## Sr3CaIr8 [R3m]
r2SCAN results
volume: 18.7 Å³ per atom

## Ti10VSb5 [I422]
r2SCAN results
volume: 18.2 Å³ per atom

## Ir2FeGa [Fm-3m]
r2SCAN results
volume: 13.7 Å³ per atom

## MgPd4Ga2Al [R-3m]
r2SCAN results
volume: 14.7 Å³ per atom

## La₂Sc₂Si₂O [No. 139]
r2SCAN results
volume: 21.6 Å³ per atom

## Y₅CuW₈O₃₂ [No. 5]
r2SCAN results
volume: 12.4 Å³ per atom

## Y₆Ge₂AsS₃ [No. 12]
r2SCAN results
volume: 23.4 Å³ per atom

## CaRhSi [No. 14]
r2SCAN results
volume: 19.1 Å³ per atom

## Nb₆SnSb [No. 38]
r2SCAN results
volume: 18.7 Å³ per atom

## Sc3Mn2Co7 [R-3m]
r2SCAN results
volume: 13.8 Å³ per atom

## Cs₆ZnCl₈ [No. 148]
r2SCAN+rVV10 results
volume: 34.8 Å³ per atom

## PrPd₂Ga [No. 62]
r2SCAN results
volume: 19.4 Å³ per atom

## BaRuVO₆ [No. 149]
r2SCAN results
volume: 14.4 Å³ per atom

## YbPdAl [No. 62]
r2SCAN results
volume: 19.6 Å³ per atom

## Ho₂O₂Se [No. 164]
r2SCAN results
volume: 16.9 Å³ per atom
measured: volume = 16.98 Å³/atom (diffraction)

## cubic VFeSb
r2SCAN results
volume: 16.7 Å³ per atom

## CaY₂Pd₃ [No. 123]
r2SCAN results
volume: 21.6 Å³ per atom

## Cs₂YGaBr₆ [No. 14]
r2SCAN+rVV10 results
volume: 37.1 Å³ per atom

## cobalt tetraphosphide [No. 14]
r2SCAN results
volume: 14.4 Å³ per atom

## Sc₈Ge₃SiTe₄ [No. 166]
r2SCAN results
volume: 23.3 Å³ per atom

## CoNi₆Sb [No. 123]
r2SCAN results
volume: 11.6 Å³ per atom

## CsCuH₂F₈ [No. 12]
r2SCAN results
volume: 15.3 Å³ per atom

## Ag2ScAlSe4 [Pmn21]
r2SCAN+rVV10 results
volume: 25.6 Å³ per atom

## Ca2LaYS4 [P2/m]
r2SCAN results
volume: 23.1 Å³ per atom

## ScNiRhAl [No. 216]
r2SCAN results
volume: 14.3 Å³ per atom

## Zn₆VO₄(PO₄)₃ [No. 1]
r2SCAN results
volume: 12.9 Å³ per atom

## BaAuIn₂Al [No. 107]
r2SCAN results
volume: 26.1 Å³ per atom

## Mg₁₄VZn [No. 38]
r2SCAN results
volume: 21.3 Å³ per atom

## Rb₃NiH₅ [No. 127]
r2SCAN results
volume: 19.0 Å³ per atom

## GdBiOSe2 [P4/nmm]
r2SCAN+rVV10 results
volume: 23.6 Å³ per atom

## ScZrPtCu [No. 216]
r2SCAN results
volume: 17.7 Å³ per atom

## Na2RhP2 [P4/mbm]
r2SCAN results
volume: 17.0 Å³ per atom